crystal, space group, case, functional, result, measured
Na3AgC2O6, "P-6m2, hexagonal", -, PBEsol+D3, volume 11.9 Å^3/atom, -
Rb4SrMgZn2F12, "I4/mmm, tetragonal", -, PBE+D4, energy relative to the composition-weighted average of Rb2MgZnF6 and Rb2SrZnF6 in their P4/mmm forms -15.52 meV atom⁻¹, -
TiCuAl4, "Amm2, orthorhombic", -, EAM (force field), bulk modulus B0 78 GPa, -
Ni6In2BiSb, P2, "neutral Ni vacancy (next to 2 Bi, 3 In, 5 Ni and 1 Sb), 30-atom cell, from the pure elements", PET-OMat-S (machine-learned potential), E_form 0.41 eV, -
Al4BAs4Sb, "P1, triclinic", "Pb_Al center (site 1 of 4), 1 in 12", DFT (PBEsol), energy of substitution 1.70 eV, -
demicheleite-(Cl) (bismuth thiochloride), -, "Vac_S (q = 0) center, 24-atom cell", PBE+D3(BJ), average outward movement of the atoms coordinating the defect site -0.211 Å; maximum atomic displacement in the host lattice 0.492 Å, -
Al6SbAs5, "P31m, trigonal", "(10-10) slab, 18.3 Å film", HSE06@PBE, computed lowest direct band-gap energy E_dir 2.062 eV, -
Mg2Zn5O7, R3m, "neutral Zn vacancy (site 3 of 5), 42-atom cell", r2SCAN meta-GGA, average outward movement of the atoms coordinating the defect site 0.221 Å; maximum atomic displacement in the host lattice 0.239 Å, -
RbKBrI, "P4/mmm, tetragonal", "(110) slab, 3.5 Å film", DFT (PBE), mean distance to the closest neighbouring atom 3.538 Å; separation of the film's two opposite outermost atomic planes 0.000 Å; smallest interatomic separation 3.538 Å, -
Cd5S2SeTe2, "Cm, monoclinic", "I_S center (site 2 of 2), 1 in 6", PET-OMat-S (machine-learned potential), energy of substitution 0.33 eV, -
Al4AsSb3, "R3m, rhombohedral", "(11-20) slab, 10.7 Å film", SCAN, computed lowest direct band-gap energy E_dir 1.174 eV, -
rock salt NaCl, -, -, r2SCAN meta-GGA, volume 22.1 Å^3/atom, "volume 21.99 Å³/atom (293 K, diffraction)"
CaTlScN2, "R3m, rhombohedral", "(11-20) slab, 3.4 Å film", rev-vdW-DF2, ionisation energy 3.26 eV, -
Co2ZrSi2, "I4/mmm, tetragonal", "(100) slab, 7.4 Å film", vdW-DF2, electron work function 4.37 eV, -
CuYOS, R3m, "(11-20) surface, 7.6 Å film", HSEsol, computed lowest direct band-gap energy E_dir 2.966 eV, -
InGaAl2N4, "Cm, monoclinic", -, HSE06@PBE, computed VBM–CBM gap 2.93 eV, -
MgZnO2, I41/amd, "(001) surface, 4.3 Å film", DFT (PBE), ionisation energy 4.63 eV, -
TaReS2Te2, Imm2, "neutral S vacancy (next to 2 Re and 1 Ta), 24-atom cell, from the pure elements", r2SCAN meta-GGA, E_form 3.84 eV, -
Ga8Te2Se5S, Pm, -, PBE+D3(BJ), lattice parameter along the a axis 6.626 Å; unit-cell edge length b 3.840 Å; c-axis length 16.20 Å, -
HfSnS4, "Imma, orthorhombic", "(110) slab, 7.7 Å film", DFT (PBEsol), ionisation energy 6.19 eV, -
layered lithium cobalt dioxide, "R-3m, rhombohedral", "F_O center, 1 in 14", DFT (PBE), total spin magnetic moment of the cell 1 μ_B; maximum spin magnetic moment on a single atom 0.280 μ_B, -
Ga8Te3SeS4, -, nanosheet, PET-OMAD-S (machine-learned potential), alloy formation energy referenced to the corresponding Ga2SeS and Ga2TeS sheets 3.308 meV atom⁻¹, -
ScCu2InO4, P-3m1, "(11-20) surface, 8.1 Å film", WC, computed VBM–CBM gap 0.58 eV, -
MoSiC2, "P6_3mc, hexagonal", "(11-20) slab, 4.7 Å film", rev-vdW-DF2, electron work function 4.90 eV, -
orthorhombic ruthenium diboride, -, "(100) slab, 4.3 Å film", optB88-vdW, density of states N(E) averaged over approximately EF ± 0.2 eV 0.440 states/eV per atom, -
LiF, Fm-3m, "neutral F interstitial, 32-atom cell", r2SCAN meta-GGA, total spin magnetic moment of the cell 1 μ_B; maximum spin magnetic moment on a single atom 0.435 μ_B, -
beta-plumbous fluoride, -, -, DFT (PBE), ΔEf -2.36 eV per atom, "formation enthalpy -161.6 kcal/mol (β, 298 K)"
Au2AgSn, "P-6m2, hexagonal", "(11-20) slab, 4.2 Å film", rev-vdW-DF2, computed VBM–CBM gap 0.00 eV, -
LiNbO3-type zinc metagermanate, "R3c, rhombohedral", "(11-20) slab, 7.6 Å film", PBE+D3, computed lowest direct band-gap energy E_dir 1.549 eV, -
Zr2Ti2S5Se3, -, nanosheet, HSE06 hybrid DFT, computed VBM–CBM gap 0.60 eV, -
β-trigermanium tetranitride, -, "(0001) slab, 4.6 Å film", HSE06@PBE, computed lowest direct band-gap energy E_dir 1.611 eV, -
Li2BaSi, "Pmmn, orthorhombic", "(100) slab, 7.0 Å film", DFT (PBE), surface energy per unit area 0.70 J/m2, -